Simulation summary

Compound & Space group & Case & Theory & Remark & Result & experimental value \\
\hline
trigonal ScCsGeBr$_{6}$ & P312 & at 2 GPa & r²SCAN & - & volume 34 Å³/atom & - \\
tetragonal copper(I) tetrabromoaluminate (CuAlBr$_{4}$) & I$\bar{4}$ & - & GGA-PBEsol & - & mean electron effective mass 0.33 m_e & - \\
InAlPAs & R3m & +1% biaxial strain in the (0001) plane & r²SCAN & without LO-TO splitting & highest zone-center phonon frequency 417 cm-1 & - \\
rhombohedral In$_{2}$CdSiO$_{6}$ & R3 & (0001) in-plane biaxial strain of +2.25%, no out-of-plane cell relaxation & r²SCAN & without LO-TO splitting & highest zone-center phonon frequency 662 cm-1 & - \\
cubic Pt$_{7}$Co & Fm$\bar{3}$m & - & SOGGA & doubtful & density of states within about 0.2 eV of the Fermi level 1.424 states/eV per atom; spin polarisation near the Fermi level -33.16 % & - \\
rhombohedral TaBiCa$_{2}$O$_{6}$ & R$\bar{3}$ & - & GGA-PBEsol & - & lowest optical phonon at the zone centre (negative if imaginary) 95.26 cm⁻¹; mean electronic relative permittivity 5.488; long-wavelength refractive index (mean over directions) 2.343; birefringence (extraordinary less ordinary index) -0.037 & - \\
AgInTe2 & I-42d & -2.4% biaxial strain in the (100) plane, other dimensions held & HSE & - & calculated band gap 1.1 eV & unstrained AgInTe2 (I-42d): band gap = 0.93 eV \\
orthorhombic GeSi$_{5}$C$_{2}$ & Pmm2 & - & GGA-PBEsol & - & lowest optical phonon at the zone centre (negative if imaginary) 83.26 cm⁻¹ & - \\
Rb4H4TeS3 & Cm & - & HSE & without LO-TO splitting & highest zone-center phonon frequency 4282 cm-1 & - \\
orthorhombic Ag$_{4}$HfMg & Cmmm & at 3 GPa & GGA-PBEsol & - & volume 17 Å³/atom & - \\
Ga2Se3 & Imm2 & on the lattice of Ga2S3 & HSE03 & - & calculated smallest direct gap 1.708 eV & unstrained Ga2Se3 (α, sphalerite, F-43m): smallest direct gap = 2.1 eV \\
tetragonal tantalum tetratelluride (TaTe$_{4}$) & P4/mcc & uniaxial strain ε = +1.6% along [001] & TASK & - & calculated band gap 0.0 eV & unstrained TaTe4 (P4/mcc): band gap = 0 eV (metallic, no gap) \\
orthorhombic Ir$_{2}$Hf$_{2}$Y & Fmmm & - & HSE & - & calculated band gap 0.0 eV & - \\
BaPb3-type yttrium trialuminide & - & - & HSE & doubtful: it includes the strain energy of another functional's geometry & formation energy -0.5 eV/atom & YAl3 (P63/mmc): formation enthalpy = -185.6 kJ/mol (Calvet calorimetry) \\
trigonal PbInScCl$_{6}$ & P312 & - & rSCAN & doubtful: it includes the strain energy of another functional's geometry & formation energy -1.8 eV/atom & - \\
monoclinic Cd$_{3}$PClI$_{2}$ & Pm & - & HSE12s & - & volume 35 Å³/atom & - \\
orthorhombic Al$_{2}$ZnNiIr$_{2}$Ta$_{3}$ & Amm2 & - & r²SCAN & - & electrons' mean free path at 300 K 4.470 nm & - \\
Ta2Hf2MoP5 & P-6m2 & - & GGA-PBEsol & - & formation energy -1.0 eV/atom & - \\
T′-lanthanum cuprate & - & ε$_{biax}$ = -2.25% in the (100) plane & CHGNet 0.3.0 (machine-learned potential) & - & lowest optical phonon at the zone centre (negative if imaginary) 88.72 cm⁻¹ & - \\
LiIn2SbTe2 & I-4m2 & +0.75% biaxial strain in the (110) plane & HSE & - & strain normal to the (110) plane -0.773 % & - \\
tetragonal CoNb$_{2}$ & I4/mcm & ε$_{biax}$ = +1.5% in the (110) plane & HSE & - & calculated band gap 0.0 eV & - \\
Cs3TaS2Se2 & Fmm2, no. 42 & - & GGA-PBEsol & - & lowest optical phonon at the zone centre (negative if imaginary) 34.74 cm⁻¹ & - \\
tetragonal Cd$_{2}$HgS$_{2}$Se & I$\bar{4}$m2 & - & GGA-PBEsol & - & shear modulus (Hill average) 16.19 GPa; Young's modulus (Hill average) 44.42 GPa; elastic constant C11 86.02 GPa; elastic constant C12 36.45 GPa; elastic constant C13 51.60 GPa & - \\
tetragonal SnHfO$_{4}$ & I4$_{1}$/amd & - & GGA-PBEsol & - & calculated band gap 2.5 eV & - \\
monoclinic BiCuBaTe$_{3}$ & P2$_{1}$/m & - & PET-OMat-S (machine-learned potential) & - & volume 35 Å³/atom & - \\
orthorhombic Fe$_{2}$Sr$_{3}$O$_{5}$ & Immm & at 4 GPa & GGA-PBEsol & doubtful & volume 13 Å³/atom & - \\
orthorhombic AuRb$_{3}$I$_{4}$ & Cmmm & - & PET-OMat-S (machine-learned potential) & doubtful: it relaxed to a cell whose proportions differ from the given one's by over 8% & formation energy -1.2 eV/atom & - \\
trigonal InPd$_{4}$Au & P3m1 & - & HSE & - & calculated band gap 0.0 eV & - \\
monoclinic Zr$_{2}$SnSe$_{3}$Te$_{3}$ & Cm & - & r2SCAN+rVV10 & - & lowest optical phonon at the zone centre (negative if imaginary) 38.69 cm⁻¹ & - \\
trigonal Sc$_{3}$SbBi$_{2}$ & P$\bar{3}$m1 & with the lattice vectors of Y$_{3}$SbBi$_{2}$ & HSE03+SOC & - & density of states within about 0.2 eV of the Fermi level 0.161 states/eV per atom & - \\
cubic MnZr$_{3}$O & Pm$\bar{3}$m & - & r²SCAN & - & net magnetic moment 0.6 μB/atom & - \\
In2AlAsSb2 & P3m1 & +2% biaxial strain in the (0001) plane & LDA & - & volume 30 Å³/atom & - \\